Calculated properties

crystal	symmetry	case	method	result	observed
GdCuGe	P-6m2, #187	-	r²SCAN	highest magnetic moment on any atom 7.15 μB; spontaneous magnetization 1.44 T; absolute value of the spin polarization at EF 11 %; magnetic energy difference ΔE = E_other − EFM (lowest-energy other order) 31 meV per magnetic atom	-
LiBF4	Cmcm, #63	-	r²SCAN	electronic part of the relative permittivity at the r²SCAN level 1.82	-
Lu3PS3	Pm-3m	-	HISS	HISS-predicted energy gap 1.32 eV; offset of the lowest direct gap above the band gap calculated with HISS 0.00 eV	-
In4Sn3O12	P-1, #2	-	HSE	computed Eg (direct) 2.85 eV	In4Sn3O12 (R-3): optical gap 3.5 eV (rough estimate from transmission spectrum, degenerate n-type sputtered film, optical transmission)
palmierite-type Sr3V2O8	-	-	r²SCAN	modulus of rigidity (G) 39 GPa; elastic modulus (E) 102 GPa	-
ordered Mg0.75Zn0.25S	P63mc, #186	-	r2SCANh	magnetic moment 0.00 μB per atom	-
Na2Al2Sb2O7	P-3, #147	-	GGA-PBE	mass density 3.72 g/cm3; formation energy with respect to competing phases -9 meV atom⁻¹; atomization energy per atom 4.88 eV/atom	-
Tl2CdSnS4	I-42m, #121	-	r2SCAN+rVV10	atomic volume 25.3 Å^3/atom	-
BiMnO(AsO4)	P-1, #2	-	r2SCAN+rVV10	computed electronic band gap 2.09 eV	-
LaY4N5	R-3m, #166	-	r²SCAN	magnetic moment 0.00 μB per atom	-
Cs3As	P63/mmc, #194	-	r²SCAN	formation energy -0.41 eV/atom	-
SrMoO4	P-4, #81	-	r²SCAN	atomic volume 15.0 Å^3/atom	SrMoO4 (I41/a): volume 14.55 Å³/atom (diffraction)
VMoSeS3	P3m1, #156	-	r2SCAN+rVV10	atomic volume 18.5 Å^3/atom	-
Rb2PbO3	Cmcm	-	GGA-PBE	formation energy -1.18 eV/atom	-
Pd3Pt3In2Ge	P-62m, #189	-	r²SCAN	magnetic moment 0.00 μB per atom	-
MnFeO3	Cc, #9	-	r²SCAN	formation energy -1.86 eV/atom	-
ZnNi2Co2O8	Imm2, #44	-	r2SCAN+U	mass density 5.59 g/cm3; formation energy with respect to competing phases 67 meV atom⁻¹	-
B2H5Cl	P21	-	r2SCAN+D4	formation energy -0.23 eV/atom	-
Na3Mn2GeP	P4mm, #99	-	GGA-PBE	computed electronic band gap 0.00 eV	-
CrIClF	Fddd, #70	-	r2SCAN+U	atomic volume 25.1 Å^3/atom	-
Li2Fe3SbO8	P63mc, #186	-	r2SCAN+U	magnetic moment 0.00 μB per atom	-
SrCuH3	Pm-3m	-	r²SCAN	atomic volume 10.5 Å^3/atom	-
NbRu	P4/mmm	-	r²SCAN	mass density 10.21 g/cm3; formation energy with respect to competing phases 80 meV atom⁻¹; atomization energy per atom 6.59 eV/atom; density of states at the Fermi energy 1.12 per eV per atom	-
Cs2K4TlP3	P1, #1	-	HSE	computed electronic band gap 1.34 eV	-
RbSbF6	Fm-3m, #225	-	HSE	magnetic moment 0.00 μB per atom	-
NbCoGe	Pnma	-	GGA-PBE	mass density 8.74 g/cm3; formation energy with respect to competing phases 51 meV atom⁻¹; atomization energy per atom 5.72 eV/atom; density of states at the Fermi energy 0.31 per eV per atom	-
Tl2PbHgSe4	I-42m, #121	-	r2SCAN+rVV10	mass density 8.37 g/cm3; formation energy with respect to competing phases 88 meV atom⁻¹; atomization energy per atom 2.75 eV/atom	-
K2Mn3F12	C222, #21	-	r2SCAN+U	computed electronic band gap 0.59 eV	-
ordered RbI1.5Br1.5	Pmn21, #31	-	r2SCAN+rVV10	magnetic moment 0.00 μB per atom	-
CaFeO3	Pnma	double counting: following, kelvin: 600	PBEsol+DMFT at 600 K, paramagnetic	paramagnetic DFT+DMFT gap 0.0 eV; maximum single-axis long-lived local moment of the paramagnetic phase from DMFT 3.7 μB; largest DMFT instantaneous local moment m_inst along the spin quantisation axis 3.91 μB	-
Pd3Sn7Sb2	P-3m1	-	GGA-PBE	atomic volume 25.6 Å^3/atom	-
Th(PO2F2)(PO4)	P21/c, #14	-	r2SCAN+rVV10	computed electronic band gap 5.64 eV	-